Simulation summary

According to DFT (r2SCAN), TaNiRhZn in I-4m2 has a mean atomic volume of 13.7 Å^3/atom. At the DFT (r2SCAN) level, Ga3Sc in R-3m, no. 166 shows a mean atomic volume of 17.0 Å^3/atom. When Ga3Sc (Pm-3m) is measured, the volume is 17.17 Å³/atom (diffraction). At the DFT (r2SCAN) level, AlLaMg14 in Amm2, no. 38 shows a mean atomic volume of 23.6 Å^3/atom. At the DFT (r2SCAN) level, FLaO4Ru in C2/m, no. 12 shows a mean atomic volume of 18.1 Å^3/atom. According to DFT (r2SCAN), Ga3NiSc3Si2 in P-62m, no. 189 has a mean atomic volume of 16.2 Å^3/atom. According to r²SCAN+rVV10, AuScSrTe3 in P2_1/m, no. 11 has a mean atomic volume of 28.8 Å^3/atom. At the DFT (r2SCAN) level, CaGe2Ni4 in P4_2/mnm, no. 136 shows a mean atomic volume of 13.9 Å^3/atom. According to r²SCAN+rVV10, B4H16Zr in P-43m, no. 215 has a mean atomic volume of 9.1 Å^3/atom. When it is measured, the volume is 9.48 Å³/atom (100 K, diffraction). At the r²SCAN+rVV10 level, (H3O)NO3·2H2O in P2_12_12_1, no. 19 shows a mean atomic volume of 7.9 Å^3/atom. When it is measured, the volume is 8.54 Å³/atom (diffraction). At the DFT (r2SCAN) level, Ce2N6NbRe in P2_1/c, no. 14 shows a mean atomic volume of 12.2 Å^3/atom. At the r²SCAN+rVV10 level, AuBiSr in P-6m2, no. 187 shows a mean atomic volume of 30.0 Å^3/atom. In the lab, AuBiSr (P63/mmc) shows a volume of 28.80 Å³/atom (diffraction). At the DFT (r2SCAN) level, Co2Ni4Pt3 in C2/m, no. 12 shows a mean atomic volume of 12.4 Å^3/atom. At the DFT (r2SCAN) level, B3Mo3Rh in Cmcm, no. 63 shows a mean atomic volume of 10.9 Å^3/atom. According to r²SCAN+rVV10, AuO4Se in P-1, no. 2 has a mean atomic volume of 15.3 Å^3/atom. According to DFT (r2SCAN), NaSi in C2/c has a mean atomic volume of 23.7 Å^3/atom. In experiments on NaSi (C2/c), the volume is 24.23 Å³/atom (293 K, diffraction). At the DFT (r2SCAN) level, LaNi5Cu7 in Imm2 shows a mean atomic volume of 12.7 Å^3/atom. At the r²SCAN+rVV10 level, PtAu2Sb6 in P-31m shows a mean atomic volume of 25.4 Å^3/atom. According to DFT (r2SCAN), HfRh5Ta2 in Pbam, no. 55 has a mean atomic volume of 15.6 Å^3/atom. According to r²SCAN+rVV10, AlCsP2S4Se3 in C2, no. 5 has a mean atomic volume of 26.9 Å^3/atom. At the DFT (r2SCAN) level, AsGa3Pt4Sr2 in P-4m2, no. 115 shows a mean atomic volume of 19.8 Å^3/atom. According to DFT (r2SCAN), NbAgAu in P4/nmm has a mean atomic volume of 17.5 Å^3/atom. According to DFT (r2SCAN), Cu2LiSe4V in P-42m, no. 111 has a mean atomic volume of 23.8 Å^3/atom. According to r²SCAN+rVV10, CuFrPaSe3 in Cmcm, no. 63 has a mean atomic volume of 30.1 Å^3/atom. According to r²SCAN+rVV10, Cl8Na2PbTc in P2/m, no. 10 has a mean atomic volume of 26.2 Å^3/atom. At the DFT (r2SCAN) level, Na4S8ScTb3 in R-3m, no. 166 shows a mean atomic volume of 22.2 Å^3/atom. According to r²SCAN+rVV10, Fr2AgNbS4 in Fddd has a mean atomic volume of 33.0 Å^3/atom. According to r²SCAN+rVV10, P2Rb2Sn in Ibam, no. 72 has a mean atomic volume of 33.5 Å^3/atom. According to DFT (r2SCAN), BiHoNa2S4 in P2/m, no. 10 has a mean atomic volume of 23.1 Å^3/atom. According to r²SCAN+rVV10, Ge3P3Rb in Pmc2_1, no. 26 has a mean atomic volume of 26.3 Å^3/atom. At the r²SCAN+rVV10 level, BrCl2I3In6 in C2/m, no. 12 shows a mean atomic volume of 34.1 Å^3/atom. According to DFT (r2SCAN), MgPt4Zn3 in I4/mmm has a mean atomic volume of 14.4 Å^3/atom. At the DFT (r2SCAN) level, YAlB4 in Pbam shows a mean atomic volume of 10.2 Å^3/atom.